DFT results

| Crystal | Symmetry | Case | Functional | Result | expt. |
|---|---|---|---|---|---|
| Hf$_{2}$CN | R-3m, #166 | - | GGA-PBE | lattice constant a 3.248 Å; lattice constant c 15.92 Å; density 13.11 g/cm³; mean distance to the nearest neighbour 2.291 Å | - |
| Ba2ZrTiO6 | Fm-3m | - | GGA-PBEsol | lattice constant a 8.142 Å; density 6.273 g/cm³; mean distance to the nearest neighbour 2.169 Å | - |
| NiAs | Cmc21 | - | GGA-PBEsol | lattice constant a 10.82 Å; lattice constant b 6.201 Å; lattice constant c 4.963 Å; density 7.997 g/cm³; mean distance to the nearest neighbour 2.361 Å | a = 10.857, b = 6.268, c = 5.034 Å (diffraction, on the paper's own axes); NiAs (niccolite, P63/mmc): density 7.784 g/cm³ (specific gravity) |
| Ti$_{3}$PtSi$_{4}$ | Pm, #6 | - | GGA-PBEsol | lattice constant a 4.927 Å; lattice constant b 3.717 Å; lattice constant c 6.346 Å; density 6.446 g/cm³; mean distance to the nearest neighbour 2.465 Å; β of the conventional cell 91.49 ° | - |
| TaMoP2Cl2 | P-6m2 | at 2 GPa | PBE+D3(BJ) | lattice constant a 3.068 Å; lattice constant c 12.36 Å; density 6.751 g/cm³; mean distance to the nearest neighbour 2.480 Å; shortest distance from P to its first shell of neighbours 2.449 Å; longest distance from P to its first shell of neighbours 2.449 Å | - |
| molybdenum mononitride (MoN) | P6$_{3}$/mmc, #194 | - | GGA-PBE | lattice constant a 2.858 Å; lattice constant c 11.39 Å; density 9.064 g/cm³; mean distance to the nearest neighbour 2.164 Å; shortest distance from Mo to its first shell of neighbours 2.148 Å; longest distance from Mo to its first shell of neighbours 2.211 Å | MoN (hexagonal): density 9.2 g/cm³ (298 K) |
| Mg3V9FeSi5 | P-62m | - | GGA-PBE | lattice constant a 6.617 Å; lattice constant c 6.979 Å | - |
| KLiTe$_{2}$ | P6$_{3}$/mmc, #194 | - | GGA-PBE | lattice constant a 4.958 Å; lattice constant c 13.46 Å; density 3.492 g/cm³; mean distance to the nearest neighbour 3.051 Å; shortest distance from Li to its first shell of neighbours 3.181 Å; longest distance from Li to its first shell of neighbours 3.181 Å | - |